Computed values

Crystal & Symmetry & Case & experiment & Functional & Remark & Result \\
\hline
CoAlO3 (100) & Pna2_1 & - & - & r2SCAN meta-GGA & with the H2O and NH3 split & E_ads(H2O) − E_ads(NH3) on a metal or metalloid ion -0.69 eV \\
Ir5Ge2B & I4/mcm & - & - & r2SCAN meta-GGA & - & atomic volume 14 Å³/atom \\
ZrTiZn4 (331) & F-43m & - & - & r2SCAN meta-GGA & - & surface energy σ 1.8 J m⁻² \\
Ti2Mo2SiB6 & Cmmm & - & - & DFT (PBEsol) & - & ΔHf -0.8 eV per atom \\
2H-LiTaS2 & - & - & - & r2SCAN meta-GGA & - & atomic volume 16 Å³/atom \\
RbY5Te14 & C2/c & - & - & r2SCAN+rVV10 & - & atomic volume 33 Å³/atom \\
Ir4GaGe3 (001) & Pm & - & - & r2SCAN meta-GGA & - & H2O adsorption energy ΔE_ads in the molecular state from r2SCAN -0.59 eV \\
Zr2WRe3 & R-3 & (11-26) surface & - & r2SCAN meta-GGA & - & surface energy σ 3.0 J m⁻² \\
CuMg23Mo7ReN32 & P1 & - & - & r2SCANh & - & calculated band-gap energy (incl. SOC) 2.03 eV; calculated density 3.94 g/cm3; energy above the lowest-energy combination of other phases 13 meV per atom \\
BaZn(CN2)2 & I-42d & - & - & r2SCAN meta-GGA & - & magnetization M 0.0 Bohr magnetons per atom \\
CsCl-type CaPd & Pm-3m & (221) surface & - & r2SCAN meta-GGA & - & surface energy σ 0.9 J m⁻² \\
Sr13Nd3Al8Ta8O48 & F-43m & - & - & r2SCAN meta-GGA & - & atomic volume 12 Å³/atom \\
Mg7Zn2As2Te6 & P-4m2 & - & - & r2SCAN+rVV10 & - & magnetization M 0.0 Bohr magnetons per atom \\
Ir2Zn2Sb (021) & Pcca & - & - & r2SCAN meta-GGA & - & surface energy σ 1.2 J m⁻² \\
aluminium oxide (Al2O3) & P2_1/c & (10-2) surface plane & Al2O3 (phase not stated): mean surface energy = 0.905 J/m² (polycrystal) & r2SCAN meta-GGA & - & surface energy σ 1.5 J m⁻² \\
Li2AgSc3S6 & P31m & - & - & HSE06 hybrid DFT & - & calculated band-gap energy 2.8 eV \\
Bi3AsO6 & C2/m & - & - & HSE06 hybrid DFT & - & calculated band-gap energy 2.9 eV \\
Mg6B14O26(SO4) & R3 & - & - & DFT (PBEsol) & - & ΔHf -2.5 eV per atom \\
CsNaSr6Nb16O32 & Pm & - & - & r2SCANh & - & ΔHf -2.8 eV per atom \\
AgAu3Sc4O8 (11-20) & P6_3/mmc & - & - & r2SCAN meta-GGA & - & surface energy σ 1.1 J m⁻² \\
LiLa2LuSi2O8F2 & P21 & - & - & r2SCAN meta-GGA & - & direction-averaged CLTE at 300 K (full QHA with r2SCAN) 9.5 ×10⁻⁶ K⁻¹; percentage of the positive CTE contribution offset by negative-Grüneisen modes at 300 K (r2SCAN) 0.00 %; min. directional CLTE (r2SCAN, 300 K) -1.3 ×10⁻⁶ K⁻¹; largest principal value of the r²SCAN thermal expansion tensor at 300 K 21.7 ×10⁻⁶ K⁻¹ \\
CsRh8Zn2Ga2As3 & P4/mmm & - & - & r2SCAN meta-GGA & - & calculated density 8.77 g/cm3; energy above the lowest-energy combination of other phases 99 meV per atom; cohesive energy 4.41 eV per atom; density of states at the Fermi level 0.44 per eV per atom \\
sulvanite-type copper tantalum selenide & P-43m & - & band gap = 2.36 eV (powder, optical measurement) & HSE06 hybrid DFT & - & calculated lowest direct bandgap 2.98 eV; calculated band-gap energy (incl. SOC) 2.38 eV \\
SrCaLaIn5As6 & P3m1 & - & - & r2SCAN+rVV10 & - & calculated density 5.50 g/cm3; energy above the lowest-energy combination of other phases 21 meV per atom; cohesive energy 3.70 eV per atom \\
SrLaMgHfO5F (112) & P2_1 & - & - & r2SCAN meta-GGA & - & surface energy σ 1.3 J m⁻² \\
ScGaO3 & R-3 & - & - & DFT (PBEsol) & - & incompressibility 201 GPa \\
cubic perovskite cesium calcium fluoride & Pm-3m & - & bulk modulus = 50.9 GPa (from measured elastic constants) & r2SCAN meta-GGA & - & incompressibility 55 GPa \\
stannite CuZn2GaS4 (110) & - & - & - & r2SCAN meta-GGA & - & surface energy σ 0.6 J m⁻² \\
PtSiS & Pca2_1 & - & - & r2SCAN meta-GGA & - & calculated density 8.65 g/cm3; energy above the lowest-energy combination of other phases -69 meV per atom; cohesive energy 5.25 eV per atom \\
BaLaHfTaO4N2 & Cmc2_1 & - & - & HSE06 hybrid DFT & - & calculated band-gap energy 2.9 eV \\
BaPtAu2Ga4 (102) & P4/mmm & - & - & DFT (PBEsol) & - & workfunction 3.7 eV \\
TlBa2IrNb2O9 & R-3m & - & - & r2SCAN meta-GGA & - & modulus of elasticity in shear 42 GPa; Young's modulus E 113 GPa \\